Simulation summary

We ran rev-vdW-DF2 on cubic cadmium fluoride (-2.25% uniaxial deformation along [111]) and found that its calculated smallest direct gap is 3.295 eV. Measurements on unstrained CdF2 (Fm-3m) find a smallest direct gap of 8.4 eV.
We ran GW (G0W0@HSE06) on Sr3Sc2O5Te in P4/mmm, #123 and found that its calculated smallest direct gap is 4.218 eV and its optical transition energy (median) is 8.281 eV.